DFT results

DFT (r2SCAN) run on CoSe4V in Cmmm, #65 finished: density of states N(E) averaged over approximately EF ± 0.2 eV = 0.630 states/eV per atom
SevenNet-l3i5 (machine-learned potential) run on hexagonal copper(II) sulphide, at 2.5 GPa finished: volume = 16.6 Å^3/atom; vs lab value: CuS (P63/mmc) at ambient pressure: volume = 17.01 Å³/atom (diffraction)
r2SCAN+rVV10 run on VOBr, sheet finished: VBM depth below vacuum = 5.55 eV
PBE+D3(BJ) run on GaAl3O6 in R32 (remark: doubtful: it includes the strain energy of another functional's geometry) finished: ΔEf = -2.74 eV/atom
DFT (PBE) run on Cu7InO4 in P2/m, #10 finished: a = 4.419 angstrom, unit-cell edge length b = 5.940 angstrom, lattice parameter c = 6.834 angstrom, D_calc = 5.856 g/cm^3, mean distance to the closest neighbouring atom = 1.919 angstrom, β (conventional cell) = 99.70 °
SevenNet-l3i5 (machine-learned potential) run on BiLaO6Sc2 in I-42m, #121 finished: volume = 13.4 Å^3/atom
DFT (PBEsol) run on rock-salt lithium iodide finished: volume = 25.7 Å^3/atom; vs lab value: volume = 27.00 Å³/atom (diffraction)
MACE-MPA-0 (machine-learned potential) run on ZrSi3O8 in P3m1 finished: volume = 20.3 Å^3/atom
DFT (r2SCAN) run on GaAl2BAs4 in Cm, +1.6% uniaxial strain along [100] finished: a = 14.53 angstrom, unit-cell edge length b = 3.832 angstrom, lattice parameter c = 6.710 angstrom, D_calc = 4.366 g/cm^3, mean distance to the closest neighbouring atom = 2.288 angstrom, minimum first-shell coordination distance d_min of As = 2.164 angstrom
DFT (LDA) run on HfZrMoN3 in P3m1, +2.4% biaxial strain in the (0001) plane, other dimensions held finished: calculated bandgap = 0.00 eV
rev-vdW-DF2 run on PbSnBr2I2 in Pm, +2.4% biaxial strain in the (001) plane finished: volume = 39.0 Å^3/atom
PBE+D3(BJ) run on diantimony trisulfide (Sb2S3) in C2/m, #12, under biaxial strain of +1.5% in the (001) plane finished: lowest optical phonon frequency at Γ (imaginary shown as negative) = 36.25 cm⁻¹
DFT (PBEsol) run on monoclinic strontium zinc tungstate, under uniaxial strain of -1.5% in the [010] direction (remark: doubtful) finished: effective mass of electrons = 1.91 mₑ
DFT (PBE) run on AsIn4Sb3 in P-4m2, #115 (remark: without LO-TO splitting) finished: highest phonon wavenumber at q = 0 (without LO–TO splitting) = 184 cm⁻¹
DFT (PBEsol) run on MoSnS4 in Cmmm, at 2 GPa finished: volume = 20.3 Å^3/atom
DFT (PBE) run on GaN4Sc2Y in P4/mmm, #123, under biaxial strain of +0.75% in the (001) plane finished: strain component in the direction normal to (001) = -0.509 %
PET-OMAD-S (machine-learned potential) run on In6Se7 in P2_1/m, #11 finished: lowest optical phonon frequency at Γ (imaginary shown as negative) = 20.60 cm⁻¹
MACE-MPA-0 (machine-learned potential) run on Bi2AuCuS4 in Pm, +0.75% biaxial strain in the (001) plane finished: elastic strain energy = 0.585 meV/atom, mean biaxial stress (tension positive) = 0.505 GPa
DFT (PBE) run on TaTe8V in P422, #89, under biaxial strain of +2.4% in the (110) plane finished: volume = 31.0 Å^3/atom
EAM (force field) run on D022 titanium trialuminide in I4/mmm, #139, uniaxial [110] strain of -2.4%, laterally clamped (remark: doubtful: it relaxed to a cell whose proportions differ from the given one's by over 8%; without LO-TO splitting) finished: highest phonon wavenumber at q = 0 (without LO–TO splitting) = 300 cm⁻¹
DFT (PBE) run on HfPtSn in F-43m, #216 finished: volume = 21.7 Å^3/atom; vs lab value: volume = 20.94 Å³/atom (diffraction)
DFT (PBE) run on Ba2RuSnO6 in Fm-3m (remark: doubtful: it includes the strain energy of another functional's geometry) finished: ΔEf = -1.84 eV/atom
SevenNet-0 (machine-learned potential) run on Li4Pd3AuPb4 in C222 finished: lowest optical phonon frequency at Γ (imaginary shown as negative) = 17.56 cm⁻¹
DFT (LDA) run on magnesium metastannate (MgSnO3) in R32, #155, under uniaxial strain of +2.4% in the [11-20] direction finished: calculated bandgap = 2.13 eV; vs lab value: MgSnO3 (phase not stated): optical gap = 3.38 eV (film, direct allowed, spray-deposited from 1:1 Mg:Sn solution, annealed at 500 C, Tauc plot)